First-principles data

Crystal, Symmetry, Case, Theory, Remark, Result, lab value
cubic Cr4C3N, Pm-3m, -, r2SCAN+rVV10, not the ground state, average DOS within approximately ±0.2 eV of the Fermi level 0.342 states/eV per atom; spin polarization near EF 45.66 %; maximum atom-resolved spin moment 2.303 μB, -
In2SbAlAs4, P3m1, -, PET-OMat-S (machine-learned potential), without LO-TO splitting, highest phonon wavenumber at q = 0 (without LO–TO splitting) 299 cm-1, -
tetragonal perovskite barium titanium oxide, -, "(100)-plane biaxial strain: +1%, cell clamped out of plane", LDA, -, calculated minimum vertical band gap 2.281 eV, "unstrained BaTiO3 (P4mm): smallest direct gap 3.05 eV (298 K, optical absorption)"
trigonal HfZrSiO6, P3m1, -, GGA-PBEsol, doubtful, mh* (harmonic average over directions) 1.324 m₀, -
trigonal ordered Mg0.25Cd0.5Zn0.25O, P3m1, -, HSE06@PBE, -, calculated minimum vertical band gap 1.480 eV, -
monoclinic Te (tellurium), C2/m, -, GGA-PBEsol, -, minimum nearest-neighbour distance for Te 3.099 Å, -
hexagonal FeNbTe2Se2, P-6m2, -, rVV10, -, incompressibility 39 GPa, -
TlO4Cl, F-43m, -, r²SCAN, doubtful, mh* (harmonic average over directions) 2.936 m₀, -
orthorhombic AuCuSn8, C222, -1% uniaxial strain parallel to [010], PBE+D3(BJ), -, average DOS within approximately ±0.2 eV of the Fermi level 0.430 states/eV per atom; strain energy Es 0.437 meV per atom; longitudinal stress in uniaxial tension (+) or compression (−) -0.354 GPa, -
hexagonal YAg2, P6/mmm, in the YGa2 lattice, r²SCAN, -, average DOS within approximately ±0.2 eV of the Fermi level 0.727 states/eV per atom; average Fermi velocity 5.125 10⁵ m/s, -
orthorhombic Pb2SbNbO6, Pmm2, -, rVV10, -, crystallographic density Dx 7.173 g/cm^3; average nearest-neighbor distance 2.075 Å; lattice parameter a 4.004 Å; b-axis lattice constant 8.085 Å; lattice constant c 5.186 Å; mean Sb-site bond distance (CN = 5) 2.238 Å, -
Co2Ni2Pb3Sb9, Cm, -, GGA-PBE, -, maximum atom-resolved spin moment 0.000 μB, -
tetragonal ordered CsSnCl1.5Br1.5, P-4m2, -, GGA-PBEsol, -, calculated minimum vertical band gap 0.722 eV, "CsSnCl1.5Br1.5 (alloy, Pm-3m): band gap 2.26 eV (diffuse reflectance)"
monoclinic Ti2N2O, Cc, -1.2% (001) biaxial strain, GGA-PBE, -, calculated minimum vertical band gap 1.498 eV, -
tetragonal TaNiAl2, I-4m2, +3% uniaxial strain parallel to [110], EAM (force field), doubtful: it relaxed to a cell whose proportions differ from the given one's by over 8%, strain energy Es 2.671 meV per atom; longitudinal stress in uniaxial tension (+) or compression (−) 1.784 GPa, -
SnPtS4, C2/m, -2% biaxial strain in the (100) plane, PBE+D3(BJ), -, lattice parameter a 12.68 Å; b-axis lattice constant 3.542 Å; lattice constant c 6.131 Å; crystallographic density Dx 6.069 g/cm^3; average nearest-neighbor distance 2.416 Å; shortest S–X distance (X in the first shell) 2.387 Å, -
orthorhombic PtPdSi2, Pmn2_1, +2.4% uniaxial strain parallel to [100], SevenNet-0 (machine-learned potential), -, average volume per atom 15.3 Å³/atom, -
trigonal ordered Ge0.25Si0.75, P3m1, in the SnSi3 lattice, PET-MAD-S 1.6 (machine-learned potential), -, frequency of the lowest Γ-point optical mode (negative values denote imaginary frequencies) 111.5 cm-1, -
rhombohedral PdCo3, R-3m, -, GGA-PBE, -, magnetization M 1.35 Bohr magnetons per atom, -
WTe2 (tungsten telluride), -, "free-standing 2D crystal, +1.5% equibiaxial in-plane strain", GGA-PBE, -, calculated E_gap 0.00 eV, -
cubic MnAuNiGe, F-43m, -, MACE-MPA-0 (machine-learned potential), -, heat of formation 0.04 eV/atom, -
monoclinic Ir5CoSi2Ge, Pm, -, GGA-PBE, -, magnetization M 0.17 Bohr magnetons per atom, -
cubic BeTe (beryllium telluride), F-43m, -, GGA-PBE, -, average volume per atom 22.7 Å³/atom, -
CaHfRu4Ge4, C2/m, -, MACE-MPA-0 (machine-learned potential), without LO-TO splitting, highest phonon wavenumber at q = 0 (without LO–TO splitting) 282 cm-1, -
HfW3C2, P63/mmc, -, GGA-PBEsol, -, heat of formation 0.10 eV/atom, -
tetragonal K2Zn6O7, P4_2/mnm, -, r²SCAN, -, average volume per atom 13.0 Å³/atom, K2Zn6O7 (P42nm): volume 13.20 Å³/atom (diffraction)
Heusler LiNi2Sn, -, -, PET-OMat-S (machine-learned potential), -, polycrystalline shear modulus in the Voigt-Reuss-Hill approximation 22.33 GPa; Hill-averaged Young's modulus 62.77 GPa; elastic stiffness coefficient c11 112.2 GPa; elastic stiffness coefficient c12 110.2 GPa; elastic stiffness coefficient c44 69.60 GPa; Poisson's ratio (Voigt–Reuss–Hill average) 0.406, -
hexagonal Ru3Ge2, P-6m2, -, r2SCAN+rVV10, -, average volume per atom 15.4 Å³/atom, -
tetragonal SmAlGe, I4_1md, -, LDA, -, magnetization M 1.92 Bohr magnetons per atom, -
PdCuIn4, I422, -, GGA-PBE, without LO-TO splitting, highest phonon wavenumber at q = 0 (without LO–TO splitting) 191 cm-1, -
rock-salt GaTe, Fm-3m, -, PET-MAD-S 1.6 (machine-learned potential), doubtful: it includes the strain energy of another functional's geometry, ΔE relative to P-6m2 216.4 meV per atom, -
CdZnS2, P3m1, +4.5% biaxial strain in the (0001) plane, GGA-PBE, -, strain along the (0001) plane normal -3.004 %, -